crystal; space group; case; theory; remark; result; lab value
Pd3Sb4; C2/m, No. 12; at 7.5 GPa; DFT-PBEsol; -; "unit-cell edge length a 12.45 Å; b lattice parameter 4.145 Å; lattice parameter c 5.605 Å; theoretical density 9.677 g/cm³; mean nearest-neighbour (NN) spacing 2.662 Å; mean first-shell distance at the Pd site 2.783 Å"; -
GeMo3Nb3Si; R3, No. 146; -; DFT-PBEsol; -; E_f -0.41 eV per atom; -
LiScHf2O6; R3; on the lattice of LiScPb2O6; DFT (r2SCAN); doubtful; reciprocal of the direction-averaged inverse hole effective mass 4.164 m₀; -
CFe2Ga; P-6m2, No. 187; -3% biaxial strain in the (10-10) plane, other dimensions held; DFT (r2SCAN); -; "average DOS within approximately ±0.4 eV of the Fermi level 0.445 states/eV per atom; maximum spin magnetic moment on a single atom 1.522 μ_B; strain energy per atom 29.44 meV/atom; average of the two in-plane principal stresses (tension taken as positive) -16.20 GPa"; -
Ba2O8Si3; P2_1, No. 4; -0.75% biaxial strain in the (001) plane; PET-OMAD-S (machine-learned potential); -; atomic volume 15.5 Å3/atom; unstrained Ba2O8Si3 (P21): volume 15.67 Å³/atom (diffraction)
F4HLi5; R-3m, No. 166; +1.5% biaxial strain in the (0001) plane; DFT (LDA); -; theoretical smallest valence-to-conduction band gap at the same k-point 5.461 eV; -
Ca4NiPd3Zn2; C2; -; DFT-PBEsol; -; atomic volume 20.1 Å3/atom; -
AuSb2Si4; C2/m, No. 12; -; r2SCAN+SOC; -; theoretical bandgap 0.00 eV; -
thoreaulite (O6SnTa2); -; -3% biaxial strain in the (010) plane; hybrid DFT (HSE06); -; "theoretical smallest valence-to-conduction band gap at the same k-point 2.987 eV; reciprocal of the direction-averaged inverse hole effective mass 0.989 m₀; strain energy per atom 16.04 meV/atom; average of the two in-plane principal stresses (tension taken as positive) -6.732 GPa"; -
O4WZn2; C2/c, No. 15; -; MACE-MPA-0 (machine-learned potential); -; "arithmetic mean of the Voigt and Reuss shear moduli 35.40 GPa; Hill-averaged Young's modulus 90.11 GPa; Hill-averaged Poisson ratio 0.273; isotropic aggregate VP 4.256 km s⁻¹; transverse acoustic velocity vT in polycrystalline form 2.380 km s⁻¹; Debye temperature from elastic constants 324.4 K"; -
Gd2NiZn3; Pmm2, No. 25; -; DFT (r2SCAN); -; E_f -0.36 eV per atom; -
Ag2GeTe3; Cmc2_1, No. 36; -4.5% biaxial strain in the (100) plane, other dimensions held; hybrid DFT (HSE06); -; "mean nearest-neighbour (NN) spacing 2.589 Å; minimum distance from Te to its nearest neighbors 2.522 Å; d_max from Te to its first coordination shell 2.748 Å"; -